compound	symmetry	case	functional	result	lab value
BaSrRuO4	I4mm	-	PET-MAD-S 1.6 (machine-learned potential)	mean atomic volume 14 Å^3/atom	-
Cd7S3Se2Te2	Imm2	-	SevenNet-l3i5 (machine-learned potential)	mean atomic volume 30 Å^3/atom	-
Se	C2/m	at 1.5 GPa	LDA	mean atomic volume 22 Å^3/atom	Se (P21/c) at ambient pressure: volume 29.81 Å³/atom (299 K, diffraction)
fluorite PrO2	Fm-3m	P = 4 GPa	GGA-PBEsol	a 5.318 Å; mass density 7.634 g/cm^3; nearest-neighbor distance averaged over all atoms 2.303 Å	PrO2 (fluorite, Fm-3m) at ambient pressure: a = 5.392 Å (298 K)